First-principles data

formula	symmetry	case	theory	remark	result	lab value
Nb<sub>3</sub>Ti<sub>3</sub>Zr	-	slab cut parallel to the (001) plane, thickness: approx. 15 Å, indexing: ordered cell, substitution: Hf for outermost Zr	optB88-vdW	-	computed E<sub>gap</sub> 0.00 eV	-
GaIrFeTi	F-43m	Ir-site Ru, 1 of 8 replaced	LDA	-	computed ε(lowest unoccupied) − ε(highest occupied) 0.000 eV	-
Al<sub>2</sub>GaAuLa	Imm2	-	PBEsol	-	frequency of the lowest Γ-point optical mode (negative values denote imaginary frequencies) 68.20 cm⁻¹	-
half-Heusler NiTmSb	-	-	PBEsol	-	lattice parameter a 6.256 Å	a = 6.241 Å (half-Heusler (MgAgAs-type))
Sn3GeSi12	Cm	neutral Sn vacancy (next to 3 Si and 1 Sn), 32-atom cell	LAK	-	density of states within about 0.4 eV of the Fermi energy 0.103 states/eV per atom	-
Zn<sub>4</sub>KP<sub>3</sub>	R-3m	-	PBEsol	-	computed widest gap in the density of states around E<sub>F</sub> 0.311 eV; computed ε(lowest unoccupied) − ε(highest occupied) 0.311 eV	-
Cr<sub>2</sub>Mo	Fd-3m	Cr-site W, 1 of 16 replaced	r2SCAN	-	substitutional energy 0.29 eV	-
Cd8Se3Te5	Cm	neutral Cd vacancy (site 4 of 5), 32-atom cell, from the pure elements	PBEsol	-	formation enthalpy 2.62 eV	-
Sn<sub>2</sub>Ge<sub>3</sub>Si	Cm	-	r2SCAN	-	volume per atom 26.0 Å³/atom	-
InAuNi<sub>2</sub>	P6mm	-	PBEsol	-	density of states within about 0.4 eV of the Fermi energy 0.826 states/eV per atom; Voigt–Reuss–Hill shear modulus 40.37 GPa; VRH-averaged elastic modulus E 109.6 GPa; elastic stiffness constant C<sub>11</sub> 165.3 GPa; elastic stiffness constant C<sub>12</sub> 95.85 GPa; elastic stiffness constant C<sub>13</sub> 103.2 GPa	-
PdHf<sub>2</sub>Si<sub>2</sub>	Immm	(100)-oriented surface, 3.8 Å slab	HSE06	doubtful	workfunction 3.74 eV	-
Al<sub>2</sub>In<sub>2</sub>P<sub>3</sub>As	P3m1	(11-20)-oriented surface, 10.1 Å slab	LDA	-	computed E<sub>g</sub> (direct) 1.526 eV	-
InGa5P2As4	Pmm2	neutral As vacancy (site 4 of 4), 24-atom cell	HSE06	-	computed widest gap in the density of states around E<sub>F</sub> 0.217 eV; computed ε(lowest unoccupied) − ε(highest occupied) 0.000 eV	-
D022 TaAl3	I4/mmm	Zn substituting for Ta, 1 in 9	PBEsol	-	substitutional energy 2.13 eV	-
Mo<sub>11</sub>V	Immm	-	PET-MAD-S 1.6 (machine-learned potential)	-	E<sub>f</sub> -0.04 eV per atom	-
Ga<sub>2</sub>Zr<sub>4</sub>Se<sub>3</sub>S<sub>5</sub>	Cm	-	PET-OMat-S (machine-learned potential)	-	ω<sub>max</sub>(Γ) of the simulation cell 313.4 cm⁻¹; mixing energy relative to Zr<sub>2</sub>GaSe<sub>4</sub> and Zr<sub>2</sub>GaS<sub>4</sub> in the P2/m structure 1.403 meV/atom	-